Simulation summary

r2SCAN+U gives CuO24Ti11 (space group C222) a volume of 11.4 Å³/atom. r²SCAN predicts that As2Ni4U (space group P4_2/mnm) (spin-paired calculation) has a volume of 13.8 Å³/atom. r2SCANh gives lithium iron(III) oxide (space group Fd-3m) a volume of 9.0 Å³/atom. r2SCAN+U predicts that RhVO4 (space group P2/c) has a volume of 9.9 Å³/atom. HSE gives KO4RbTi (space group Cc) a volume of 15.7 Å³/atom. r²SCAN predicts that ZrO (space group Pm-3m) has a volume of 14.2 Å³/atom. Experimentally, ZrO (Fm-3m) has a volume of 12.33 Å³/atom (diffraction). r²SCAN predicts that ScW2B3 (space group Cmcm) has a volume of 10.8 Å³/atom. r²SCAN gives AsSc2Si (space group Cmcm) a volume of 19.4 Å³/atom. r2SCAN+rVV10 predicts that AlGe2Ir2PdTe3 (space group P2_1/c) has a volume of 20.4 Å³/atom. r²SCAN predicts that GeOs4Ti3 (space group Im-3m) has a volume of 14.3 Å³/atom. r2SCAN+rVV10 predicts that tantalum monosulfide (space group P2_1/m) has a volume of 15.5 Å³/atom. r²SCAN gives C4Hf3Nb (space group P6_3/mmc) a volume of 12.2 Å³/atom.